Simulation summary

We ran DFT (r2SCAN) on Al10Ge2O19 (Cmc21) and found that its calculated largest gap near EF is 3.025 eV and its calculated energy of the lowest unoccupied state relative to the highest occupied state is 3.025 eV.
When a neutral Ta vacancy in TaSe2H (R3m) (28-atom cell) is calculated with M08-SO (remark: doubtful: the moment doesn't fit the electron count, so bands are partly filled on this k-mesh), the calculated largest gap near EF is 1.074 eV, the calculated energy of the lowest unoccupied state relative to the highest occupied state is 0.000 eV, the net spin magnetic moment per cell is 0.750 μB and the maximum local spin moment is 0.503 μB.
We ran rVV10 on O substituting for N in LiMgBN2 (I-4m2) (1 in 18) and found that its calculated largest gap near EF is 2.146 eV and its calculated energy of the lowest unoccupied state relative to the highest occupied state is 0.000 eV.
When Ga substituting for Al in AgZn2AlSe4 (I-42m) (1 in 5) is calculated with HISS, the calculated largest gap near EF is 2.550 eV and the calculated energy of the lowest unoccupied state relative to the highest occupied state is 2.550 eV.
When tetragonal ZrSnSe4 (I-4) is calculated with hybrid DFT (HSE06), the calculated largest gap near EF is 1.772 eV and the calculated energy of the lowest unoccupied state relative to the highest occupied state is 1.772 eV.
When neutral Ga on the B site (GaB) (site 1 of 3) in monoclinic GaBP2 (Pm) (24-atom supercell) is calculated with hybrid DFT (HSE06), the calculated largest gap near EF is 1.127 eV and the calculated energy of the lowest unoccupied state relative to the highest occupied state is 1.127 eV.
We ran hybrid DFT (HSE06) on neutral P on the As site (PAs) in orthorhombic Ga2Al2P3As (Cmm2) (32-atom supercell) and found that its calculated largest gap near EF is 2.063 eV and its calculated energy of the lowest unoccupied state relative to the highest occupied state is 2.063 eV.
When rhombohedral Si7C4Ge3 (R3) is calculated with DFT-PBEsol, the calculated largest gap near EF is 0.469 eV and the calculated energy of the lowest unoccupied state relative to the highest occupied state is 0.469 eV.
We ran evGW@r2SCAN on tetragonal BaZrO3 (I4/mcm) and found that its calculated largest gap near EF is 4.838 eV and its calculated energy of the lowest unoccupied state relative to the highest occupied state is 4.838 eV. When BaZrO3 (cubic perovskite, Pm-3m) is measured, the band gap is 4.74 eV (UV-visible transmittance).
We ran hybrid DFT (HSE06) on a neutral Te vacancy in RbAg3Te2 (P-3m1) (36-atom cell) and found that its calculated largest gap near EF is 2.201 eV and its calculated energy of the lowest unoccupied state relative to the highest occupied state is 2.201 eV.
We ran DFT (LDA) on PbFCl-type CaHCl (P4/nmm) and found that its calculated largest gap near EF is 3.543 eV and its calculated energy of the lowest unoccupied state relative to the highest occupied state is 3.543 eV.
We ran DFT (r2SCAN) on orthorhombic Cs3Ag2Cl3Br2 (Fmmm) and found that its calculated largest gap near EF is 2.392 eV and its calculated energy of the lowest unoccupied state relative to the highest occupied state is 2.392 eV.
We ran DFT (r2SCAN) on Au substituting for Ag (site 1 of 2) in Fr2Ag2HfSe4 (C2) (1 in 8) and found that its calculated largest gap near EF is 1.924 eV and its calculated energy of the lowest unoccupied state relative to the highest occupied state is 1.924 eV.
When a neutral Ar interstitial (Ar_{i}) in monoclinic CdI3 (C2) (32-atom supercell) is calculated with hybrid DFT (HSE06), the calculated largest gap near EF is 2.722 eV and the calculated energy of the lowest unoccupied state relative to the highest occupied state is 2.722 eV.
When beta-MgMoO4 is calculated with DFT-PBEsol, the calculated largest gap near EF is 3.681 eV and the calculated energy of the lowest unoccupied state relative to the highest occupied state is 3.681 eV. Measurements on MgMoO4 (C2/m) find an optical gap of 4.97 eV (the energy at which the edge's Urbach tails converge, from 100 to 500 K, by optical absorption, on a single crystal).
We ran hybrid DFT (HSE06) on GaAl4PAs4 (Cm) and found that its calculated largest gap near EF is 2.078 eV and its calculated energy of the lowest unoccupied state relative to the highest occupied state is 2.078 eV.